Task: estimate the r²SCAN50 result for In₃AlP₃Sb (space group Pmm2, no. 25).
Answer: calculated smallest direct gap 3.460 eV

Task: estimate the PBEsol result for Zn6S3Se2Te (space group R3m).
Answer: bulk modulus 67 GPa

Task: estimate the HSE06 result for rhombohedral germanium telluride (sheared by +5.4% between the [112̄0] and [11̄00] axes).
Answer: calculated band gap 0.28 eV
Measurements on unstrained GeTe (distorted rock salt, R3m) find a band gap of 0.6 eV.

Task: estimate the PBEsol result for Sc₂GaAlN₄ (space group P4/mmm, no. 123) (remark: doubtful).
Answer: mean electronic relative permittivity 11.01 and long-wavelength refractive index (mean over directions) 3.317

Task: estimate the LAK result for ZrMo₂N (space group P4/nmm, no. 129) (in the ZrNb₂N lattice).
Answer: density of states within about 0.2 eV of the Fermi level 0.540 states/eV per atom

Task: estimate the optB88-vdW result for FePtNi2B2 (space group Fmm2).
Answer: net moment 0.32 μB/atom

Task: estimate the PET-MAD-S 1.6 (machine-learned potential) result for GaAl4N5 (space group I-4).
Answer: energy of formation -1.45 eV/atom

Q: What does PBEsol give for MnCoZn₄ (space group P4/mmm, no. 123) (under uniaxial strain of -3% in the [100] direction)?
A: The net moment is 0.47 μB/atom.

Task: estimate the HSE06 result for ordered Cd₀.₇₅Zn₀.₂₅O (space group P4̄3m, no. 215).
Answer: calculated band gap 1.22 eV
Experimentally, Cd0.75Zn0.25O (alloy, Fm-3m) has an optical gap of 2.8 eV.

Q: What does r2SCAN give for hexagonal Al₄SiC₄ (uniaxial [11̄00] strain of +3%, laterally clamped)?
A: The lowest optical phonon at the zone centre (negative if imaginary) is 84.20 cm⁻¹.

Task: estimate the PET-OMAD-S (machine-learned potential) result for AlZr₂Au₃ (space group P4/mmm, no. 123).
Answer: shear modulus (Hill average) 32.30 GPa, Young's modulus (Hill average) 89.67 GPa, elastic constant C11 142.5 GPa, elastic constant C12 129.7 GPa, elastic constant C13 116.6 GPa and elastic constant C33 198.2 GPa

Q: What does SOGGA give for TaW2N3 (space group R32)?
A: The calculated band gap is 0.00 eV.

Task: estimate the TASK result for Pb₂Cd₃S₃Te₂ (space group R3m, no. 160).
Answer: mean electron mass 0.40 m_e

Q: What does r²SCAN+rVV10 give for ordered ZrSe₁.₇₅S₀.₂₅ (space group Cm, no. 8)?
A: The volume is 25.7 Å³/atom.

Q: What does HSE06 give for CoZn3Te4 (space group P-42m)?
A: The net moment is 0.00 μB/atom.

Q: What does vdW-DF2 give for HfTi₂InC (space group P4/mmm, no. 123)?
A: The volume is 17.2 Å³/atom.

Q: What does PBEsol give for Fr₂AgSbBr₂Cl₄ (space group I4/mmm, no. 139)?
A: The elastic constant C13 is 19.36 GPa, the elastic constant C33 is 53.20 GPa, the elastic constant C44 is 8.05 GPa, the Poisson's ratio (Hill average) is 0.340, the longitudinal speed of sound in a polycrystal is 2.887 km/s and the transverse speed of sound in a polycrystal is 1.422 km/s.

Q: What does MACE-MPA-0+D3(BJ) (machine-learned potential) give for SrMg₂O₃ (space group Immm, no. 71)?
A: The volume is 12.2 Å³/atom.

Task: estimate the PET-OMAD-S (machine-learned potential) result for HfAg (space group Pmma, no. 51).
Answer: shear modulus (Hill average) 27.87 GPa, Young's modulus (Hill average) 77.63 GPa, Poisson's ratio (Hill average) 0.393, longitudinal speed of sound in a polycrystal 3.529 km/s, transverse speed of sound in a polycrystal 1.483 km/s and elastic Debye temperature 187.9 K

Task: estimate the PBEsol result for InGa3Al2Sb6 (space group C222).
Answer: energy of formation -0.11 eV/atom

Q: What does TASK give for ZrS₂Br₂ (space group C2/m, no. 12)?
A: The calculated band gap is 2.15 eV.

Task: estimate the r2SCAN result for TiRu2Al3 (space group P4/mmm).
Answer: resistivity times mean free path, ρλ (along c) 19.79 10⁻¹⁶ Ω m²

Q: What does PBEsol give for Y2CuZnSb2O2 (space group P-4m2)?
A: The lowest optical phonon at the zone centre (negative if imaginary) is 60.39 cm⁻¹.

Task: estimate the rVV10 result for BaPdZn₂Si (space group I4mm, no. 107) (sheared by +1.5% between the [110] and [001] axes).
Answer: density of states within about 0.2 eV of the Fermi level 0.469 states/eV per atom, energy relative to the unstrained cell 0.459 meV/atom and shear stress 0.463 GPa